Simulation summary

Calculations on tetragonal Be16PbGe8Si7P32 in I-4 with r2SCANh yield a calculated electronic band gap Eg with SOC included of 1.57 eV, a density ρ of 3.19 g cm⁻³ and a decomposition energy (negative if stable) of 19 meV/atom. Calculations on double perovskite strontium aluminum tantalate in Fm-3m with r2SCAN yield an EST (electron) of 0.38 eV, an electron polaron level depth (E_CBM − ε_pol) of 1.37 eV and a small electron polaron binding energy on a metal or metalloid site of 0.38 eV. With r2SCAN, we obtain for a (100)-oriented cubic OsGe32Si31 surface in P-43m (remark: may be polar) a specific surface energy of 1.45 J m-2. With r2SCAN, we obtain for the (112) surface plane of orthorhombic Ca2Pd2Ag intermetallic in Immm a work function φ of 3.26 eV. Calculations on triclinic Zn3NiSn4P16O48 in P1 with r2SCAN (remark: the magnetic order is undecided) yield a magnetic moment of 0.03 μ_B/atom. With r2SCAN, we obtain for hexagonal thulium niobium boride (TmNb2B6) in P6/mmm a G-modulus of 224 GPa and a Young's modulus of 519 GPa. With r2SCAN, we obtain for CeCuZnP2 in P3m1 a particle elongation (Gibbs–Wulff construction) of 1.06, a flatness of the Wulff construction of 1, a Wulff area ratio A_{hkl}/A_total for the dominant form of 86 %, a Wulff-averaged surface energy of 0.63 J m-2, a formation energy of a 5 nm nanoparticle of -0.785 eV atom⁻¹ and a sphericity Ψ of the equilibrium particle shape of 0.84. Calculations on triclinic Ag4BeGa3(SO4)8 in P1 with r2SCANh yield an enthalpy of formation of -1.45 eV atom⁻¹. With r2SCAN, we obtain for the (112) surface plane of tetragonal PaZrCo intermetallic in P4/mbm (no spin) a work function φ of 3.48 eV. Calculations on the (100) surface plane of tetragonal sodium neodymium selenide (NaNd5Se8) in I-4 with r2SCAN+rVV10 yield a specific surface energy of 0.94 J m-2. Calculations on the (100) surface plane of orthorhombic lanthanum praseodymium sulfide (LaPrS3) in Pnma with r2SCAN (remark: 4f levels left out) yield an electron affinity (semilocal DFT) of 4.84 eV and a semilocal ionisation potential IP = E_vac − EV of 6.08 eV. Calculations on orthorhombic barium zinc silicide (Ba4ZnSi3) in Pmm2 with r2SCAN yield a calculated electronic band gap of 0.00 eV. With r2SCAN, we obtain for hexagonal lanthanum iridium silicide (LaIr6Si4) in P-6m2 an enthalpy of formation of -0.89 eV atom⁻¹. With r2SCAN+rVV10, we obtain for rhombohedral gadolinium bismuth telluride (GdBiTe3) in R3m an interlayer sliding barrier of 3.18 meV Å⁻² and a sliding barrier ΔE_slide (larger value if there are two inequivalent gaps) of 3.18 meV Å⁻². Calculations on tetragonal Zn5TeSe4 in I-4m2 with HSE06 yield a calculated electronic band gap of 2.13 eV. Calculations on rock-salt lanthanum monotelluride in Fm-3m with r2SCAN yield a volume per atom of 34.2 Å3/atom. In the lab, it shows a volume of 33.11 Å³/atom (diffraction). Calculations on an interstitial H atom (H_i) in rhombohedral indium aluminum oxide (InAlO2) in R-3m with r2SCAN (remark: may include the filling of a band) yield a H–host binding energy for a single guest atom of -1.31 eV. Calculations on rhombohedral aluminium carbide with r2SCAN+D4 yield a density ρ of 3.00 g cm⁻³ and a decomposition energy (negative if stable) of -226 meV/atom. When it is measured, the density is 2.95 g/cm³ (hexagonal, 298 K). Calculations on orthorhombic Mn3Zn11 intermetallic in Immm with r2SCAN (remark: the magnetic order is undecided) yield a magnetic moment of 0.00 μ_B/atom. With r2SCAN, we obtain for monoclinic barium vanadium oxide (Ba2VO4) in P21/c (remark: the magnetic order is undecided) a site magnetic moment (max.) of 0.67 Bohr magnetons, a magnetic polarization J of 0.10 T and an energy advantage of parallel spin alignment over the best alternative arrangement of 0.0 meV per magnetic atom. With r2SCAN+rVV10, we obtain for NdSb3Se6 in P21/m a volume per atom of 28.4 Å3/atom. Calculations on the (10-12) surface of Hf2MoC3 in P-3m1 with r2SCAN yield a specific surface energy of 1.58 J m-2. Calculations on a neutral Se monovacancy (V_Se) in wurtz-stannite Cu2CdSiSe4 (Se-rich) with r2SCAN+rVV10 yield an E_f of 2.68 eV. Calculations on the (211) surface plane of tetragonal cadmium zinc ruthenium selenide (Cd3Zn12RuSe16) in I-42m with r2SCAN yield a specific surface energy of 0.57 J m-2.